Fe6Ga in C2/m | PET-OMat-S (machine-learned potential) | volume per atom: 12 A^3/atom
LaCu2O4 in I41/a | DFT-PBEsol | volume per atom: 12 A^3/atom
Mn4 Nb1 Zr1 in P-3m1 | PET-OMat-S (machine-learned potential) | volume per atom: 14 A^3/atom
B19 TiAu | HISS | volume per atom: 17 A^3/atom [measured: TiAu (Pm-3m): volume 17.23 Å³/atom (diffraction)]
Al1 As1 S4 in I-4 | DFT-PBEsol | volume per atom: 23 A^3/atom
Ni1 S2 in Pnnm | DFT-PBEsol | volume per atom: 14 A^3/atom [measured: Ni1 S2 (Pa-3): volume 15.24 Å³/atom (135 K, diffraction)]
K2SrCr2O8 in R-3m | PET-OMAD-S (machine-learned potential) | volume per atom: 15 A^3/atom
Al3 Mn2 Ni1 in P4/mmm | MACE-MPA-0 (machine-learned potential) | volume per atom: 13 A^3/atom
Al4 Cu5 in I4/mmm | DFT-r2SCAN | volume per atom: 13 A^3/atom
L12 Fe3Ni in Pm-3m | DFT-PBEsol | volume per atom: 11 A^3/atom
Ti8FeCo3In4 in P1 | DFT-r2SCAN | volume per atom: 17 A^3/atom
TiWCo5RuAl4 in Pmmm | DFT-r2SCAN | volume per atom: 13 A^3/atom
ordered InP0.8As0.2 in I-4 | DFT-r2SCAN | volume per atom: 26 A^3/atom
Au1 Ba1 Bi1 Pt1 Sb1 in P2_1/m | DFT-PBEsol | volume per atom: 26 A^3/atom
Nb1 Ta2 W9 in Immm | PET-MAD-S 1.6 (machine-learned potential) | volume per atom: 16 A^3/atom
Mg4 Pd3 Pt5 Zr4 in Cm | DFT-r2SCAN | volume per atom: 18 A^3/atom
Cs2Hg3Sn2S8 in P-1 | DFT-HSE06 | volume per atom: 32 A^3/atom
Mg8 Nb1 O18 Ta3 in P3 | DFT-r2SCAN | volume per atom: 11 A^3/atom
As1 Ca2 Mg1 P1 in Cmc2_1 | DFT-r2SCAN | volume per atom: 25 A^3/atom
Hf1 In2 Mn1 S6 Ti1 in C2 | DFT-PBEsol | volume per atom: 21 A^3/atom
Ge1 Se4 Sn2 in C2/m | DFT (LDA) | volume per atom: 25 A^3/atom
F6 Fe1 Y1 in C2/m | r2SCAN+rVV10 | volume per atom: 13 A^3/atom
Ca1 Cl1 Fe1 O2 in C2/m | SevenNet-0 (machine-learned potential) (remark: not the ground state) | volume per atom: 17 A^3/atom [measured: volume 16.21 Å³/atom (diffraction)]
Ag2 Cs2 Mg1 S4 Zn1 in C222 | DFT-r2SCAN | volume per atom: 27 A^3/atom